formula; symmetry; case; functional; remark; result; measured
In3PAs2; P3m1, No. 156; -; HSE06 hybrid DFT; -; computed minimum direct band gap 0.716 eV; In3PAs2 (alloy, F-43m): band gap 0.7 eV (0 K, transmission edge and photoluminescence)
Ti2ZrHf3N6; Pm, No. 6; sulfur substitutional on nitrogen (site 6 of 6), 1 out of 12; DFT-LDA; -; DOS near E_F (about ±0.4 eV) 0.366 states/eV per atom; -
InGaAsSb; P3m1; -; DFT (PBEsol); -; "cell length a 4.293 angstrom; unit cell dimension c 7.134 angstrom; crystallographic density D_x 5.559 g cm⁻³; mean nearest-neighbour (NN) spacing 2.608 angstrom; minimum distance between any two atoms 2.577 angstrom"; -
Hf2GaSb3; P-4m2; Pb substituting for Ga, 1 in 4; r2SCAN meta-GGA; -; DOS near E_F (about ±0.4 eV) 0.348 states/eV per atom; -
ordered W0.5Mo0.5Se1.5Te0.5; P3m1, No. 156; indium substitutional on tungsten, 1 out of 4; PBE+D3(BJ); -; substitutional energy 3.4 eV; -
ZrSSe (110) surface; Imma, No. 74; film 8.0 angstroms in thickness; HSE06@PBE; -; computed E_g 1.5 eV; ZrSSe (P-3m1): band gap 1.46 eV (single crystal, n-type, approximate)
ordered K0.5Rb0.5CuCl1.5Br1.5; Cm, No. 8; -; PET-OMat-S (machine-learned potential); -; ΔE_f -1.1 eV per atom; -
rutile vanadium(IV) oxide (100) surface; P42/mnm, No. 136; film 9.1 angstroms in thickness; DFT (PBE); doubtful: it includes the strain energy of another functional's geometry; surface formation energy 0.5 J/m²; -
AlGa2P2As (11-20) surface; P3m1, No. 156; film 4.0 angstroms in thickness; HSE06@PBE; -; computed E_g 2.7 eV; -
NiPdFe2Sb12; P-1, No. 2; -; r²SCANh; doubtful: the run may have ended in a false, metastable or unconverged electronic or spin state; "computed largest energy gap near the Fermi level 0.492 eV; computed energy gap between occupied and unoccupied states 0.492 eV"; -
2-manganese tetraphosphide; P-1, No. 2; -; DFT (PBE); -; cell volume per atom 15 Å^3/atom; volume 14.61 Å³/atom (diffraction)
2H-CuInO2; P63/mmc; (11-20) surface, 6.7 Å film; DFT (PBE); -; conduction band minimum below the vacuum level 4.5 eV; -